{"formula": "AgCuTi4Zr2N2", "sg": "I4/mmm", "xc": "rev-vdW-DF2", "density of states within about 0.4 eV of the Fermi level [states/eV per atom]": 0.808}
{"formula": "NbGaO4", "sg": "I-4", "xc": "PET-MAD-S 1.6 (machine-learned potential)", "lowest optical phonon at the zone centre (negative if imaginary) [cm⁻¹]": 63.58}
{"formula": "Al4CO4", "sg": "Cmc21", "case": "+2% [010] uniaxial strain, lateral dimensions fixed", "xc": "PET-MAD-S 1.6 (machine-learned potential)", "energy relative to the unstrained cell [meV/atom]": 2.644, "uniaxial stress, positive in tension [GPa]": 3.412}
{"formula": "InIr3", "sg": "I4/mmm", "xc": "PBEsol", "resistivity times mean free path, ρλ (mean over directions) [10⁻¹⁶ Ω m²]": 19.08, "resistivity times mean free path, ρλ (in the basal plane) [10⁻¹⁶ Ω m²]": 16.43, "resistivity times mean free path, ρλ (along c) [10⁻¹⁶ Ω m²]": 28.13, "Poisson's ratio (Hill average)": 0.305, "longitudinal speed of sound in a polycrystal [km/s]": 4.883, "transverse speed of sound in a polycrystal [km/s]": 2.588}
{"formula": "SnHgCu2SeTe3", "sg": "Cm", "xc": "MACE-MPA-0 (machine-learned potential)", "bulk modulus [GPa]": 42}
{"formula": "RbLiPdF6", "sg": "P312", "xc": "PBEsol", "remark": "doubtful", "hole mass (harmonic mean over directions) [m_e]": 6.434}
{"formula": "Ni4Cu3", "sg": "R3", "xc": "rMS-RPBEl", "density of states within about 0.2 eV of the Fermi level [states/eV per atom]": 0.811, "spin polarisation near the Fermi level [%]": -54.25, "largest spin moment on one atom [μB]": 0.479}
{"formula": "Hf3S4Te2", "sg": "P-3m1", "xc": "r2SCAN+rVV10", "bulk modulus [GPa]": 33}
{"formula": "Ga2InAg3O6", "sg": "C2/m", "xc": "PBEsol", "shear modulus (Hill average) [GPa]": 43.22, "Young's modulus (Hill average) [GPa]": 117.8, "highest zone-centre vibration of the computed cell [cm⁻¹]": 637.1, "energy of mixing from AgInO2 and AgGaO2 in the R-3m structure [meV/atom]": 12.95, "Poisson's ratio (Hill average)": 0.363, "longitudinal speed of sound in a polycrystal [km/s]": 5.242}
{"formula": "BaSr7Ge16", "sg": "Pm", "xc": "PBEsol", "energy of formation [eV per atom]": -0.51}
{"formula": "AlPt2Mg", "sg": "P4/mmm", "case": "with the lattice vectors of MgAu2Al", "xc": "BEEF-vdW", "lowest optical phonon at the zone centre (negative if imaginary) [cm⁻¹]": 47.62}
{"formula": "BaIBr", "sg": "F-43m", "xc": "vdW-DF", "calculated band gap [eV]": 4.66, "observed": "BaIBr (Pnma): optical gap = 5.3 eV (78 K)"}
{"formula": "L12 Cu3Pt", "xc": "PBEsol+SOC", "remark": "without LO-TO splitting", "top optical phonon [cm⁻¹]": 241}
{"formula": "anatase TiO2", "xc": "HISS", "calculated band gap [eV]": 4.39, "observed": "band gap = 3.2 eV (anatase)"}
{"formula": "Ti6AlSn", "sg": "P4/mmm", "xc": "PET-OMAD-S (machine-learned potential)", "elastic constant C44 [GPa]": 62.51, "Poisson's ratio (Hill average)": 0.348, "longitudinal speed of sound in a polycrystal [km/s]": 5.352, "transverse speed of sound in a polycrystal [km/s]": 2.586, "elastic Debye temperature [K]": 338.2}
{"formula": "NiPtB2", "sg": "Pmn21", "case": "with the lattice vectors of CoNiB2", "xc": "optB86b-vdW", "density of states within about 0.2 eV of the Fermi level [states/eV per atom]": 0.346}
{"formula": "AuPt6As", "sg": "Fm-3m", "xc": "PBEsol", "Poisson's ratio (Hill average)": 0.417, "longitudinal speed of sound in a polycrystal [km/s]": 3.932, "transverse speed of sound in a polycrystal [km/s]": 1.481, "elastic Debye temperature [K]": 201.0}
{"formula": "Ru2TiY", "sg": "P4/mmm", "xc": "PBEsol", "elastic Debye temperature [K]": 365.2}
{"formula": "RuCu3", "sg": "Cmmm", "xc": "HSE06", "density of states within about 0.2 eV of the Fermi level [states/eV per atom]": 0.191, "shear modulus (Hill average) [GPa]": 66.80, "Young's modulus (Hill average) [GPa]": 178.0, "Poisson's ratio (Hill average)": 0.332, "longitudinal speed of sound in a polycrystal [km/s]": 5.215, "transverse speed of sound in a polycrystal [km/s]": 2.613}
{"formula": "CdAuCuSiTe4", "sg": "I-4", "xc": "PET-OMAD-S (machine-learned potential)", "volume [Å³ per atom]": 28.8}
{"formula": "Sn4Si3C", "sg": "P3m1", "xc": "HSE06", "remark": "without LO-TO splitting", "top optical phonon [cm⁻¹]": 558}
{"formula": "Zn2BePbS4", "sg": "P3m1", "xc": "LC-ωPBE", "calculated smallest direct gap [eV]": 6.200}
{"formula": "Pb2In2KCs", "sg": "P4mm", "case": "under +3.38% shear between [100] and [001]", "xc": "r2SCAN", "lowest optical phonon at the zone centre (negative if imaginary) [cm⁻¹]": 25.20}
{"formula": "HgMgSi2Sb4", "sg": "I-4", "xc": "PBEsol", "elastic constant C33 [GPa]": 63.35, "elastic constant C44 [GPa]": 28.63, "Poisson's ratio (Hill average)": 0.311, "longitudinal speed of sound in a polycrystal [km/s]": 3.823, "transverse speed of sound in a polycrystal [km/s]": 2.002, "elastic Debye temperature [K]": 214.8}